DFT-r2SCAN gives zinc blende BP (space group #216) a volume of 12 Å³/atom. As measured, it has a volume of 11.68 Å³/atom (diffraction).
DFT-r2SCAN gives W3MoO12 (space group #123) a volume of 14 Å³/atom.
PBE+U predicts that RbKV2F10 (space group Pmc21) has a volume of 16 Å³/atom.
DFT-PBEsol predicts that calcite-type FeBO3 (uniaxial strain ∥ [0001]: +0.8%) (remark: not the ground state) has a volume of 9 Å³/atom. Measurements on unstrained FeBO3 (R-3c) find a volume of 8.95 Å³/atom (diffraction).
vdW-DF-C09 gives CsBrF6 (space group #148) a volume of 17 Å³/atom. In the lab, it shows a volume of 17.48 Å³/atom (diffraction).
DFT (LDA) predicts that IrHf2NbO8 (space group #35) has a volume of 12 Å³/atom.
DFT-r2SCAN gives Ta5Al2C3 (space group #166) (biaxially strained by -1% in the (0001) plane) a volume of 13 Å³/atom.
PET-OMat-S (machine-learned potential) gives Na2Bi2S3Se (space group #44) (uniaxial strain ∥ [010]: -2.4%) a volume of 24 Å³/atom.